According to r²SCAN, YScInN3 (I4mm) has a mean atomic volume of 13.0 Å³ per atom.
At the PBEsol level, a 2D sheet of ZrVS4 shows a density of electronic states g(E) within roughly 0.4 eV on either side of the Fermi level of 0.508 states/eV per atom, a DOS spin polarization near EF of 60.93 %, a mean in-plane stiffness (2D Young's modulus) of 67.33 N/m and a largest single-site spin moment (m_max) of 0.803 μB.
According to SevenNet-l3i5 (machine-learned potential), the In(As)⁰ defect (next to 1 Al and 3 In) in rhombohedral ordered In0.75Al0.25P0.5As0.5 (R3m) (32-site supercell, all Δμ = 0 relative to the elemental phases) has a formation energy of 1.94 eV.
According to PBEsol, the (100) surface plane of tetragonal SrNi2Ge2 (I4/mmm) (6.3 Å thick) has a density of electronic states g(E) within roughly 0.2 eV on either side of the Fermi level of 0.494 states/eV per atom.
According to PBEsol, the (001) surface plane of monoclinic Al4GeO8 (C2/m) (15.1 Å thick) has an E_surf of 1.66 J/m^2.
At the PBE+D3(BJ) level, a 2D sheet of trigonal Ti3SnS8 (P-3m1) (2L) (remark: doubtful) shows a density of electronic states g(E) within roughly 0.2 eV on either side of the Fermi level of 0.071 states/eV per atom.
According to EAM (force field), monoclinic Co2Ni3Cu (Cm) has an isotropic shear modulus μ (Hill approximation) of 69.95 GPa, a Young's modulus E in the Hill approximation of 183.5 GPa, a max. Γ phonon freq. (computed cell) of 306.7 1/cm, a formation energy referenced to the Cm phases of Co5Cu and Ni5Cu of 0.791 meV/atom, a Voigt-Reuss-Hill Poisson ratio ν_VRH of 0.312 and a longitudinal sound speed in the polycrystalline material of 5.377 km/s.
At the PET-MAD-S 1.6 (machine-learned potential) level, monoclinic ordered Sn0.5Ge0.5Bi2Te4 (Cm) (remark: doubtful: it includes the strain energy of another functional's geometry) shows an E_form of -0.22 eV/atom.
According to PBEsol, the (001) surface plane of cubic PdSe2 (palladium diselenide) (Pa-3) (12.5 Å thick) has an E_surf of 0.36 J/m^2.
According to r²SCAN, orthorhombic PtNiSi2 (Pmc21) has an E_form of -0.58 eV/atom.
At the WC level, NaLiZn3Te4 (P-43m) shows a mean atomic volume of 27.1 Å³ per atom.
According to PBEsol, the (100) surface of Mg3SSe2 (I-4m2) (6.2 Å film) has a mean nearest-neighbour (NN) spacing of 2.462 angstrom, a z_max − z_min of the slab's atomic positions of 4.481 angstrom and a closest atom–atom distance of 2.384 angstrom.
At the PET-OMat-S (machine-learned potential) level, the (010) surface plane of orthorhombic Co2Ge (dicobalt germanide) (Pnma) (7.6 Å thick) shows an E_surf of 1.82 J/m^2.
According to r²SCAN, the Zn(Al) defect (6-fold site) in delta-Pd2Al3 (P-3m1) (1 in every 18 substituted) has a ΔE_sub of 0.67 eV.
According to r2SCAN+D3(BJ), the As(S) defect (site 2 of 4) in trigonal ordered Mg0.25Zn0.75S (P3m1) (25% As substitution) has a calculated widest DOS gap near the Fermi level EF of 1.015 eV and a calculated occupied-unoccupied gap of 0.000 eV. Experimentally, Mg0.25Zn0.75S (alloy, P63mc) has a band gap of 3.95 eV (film, 300 K, optical transmission).
According to LDA, a 2D sheet of monoclinic BiSb3S3Te3 (Cm) (2L) has a calculated band gap Eg of 0.23 eV.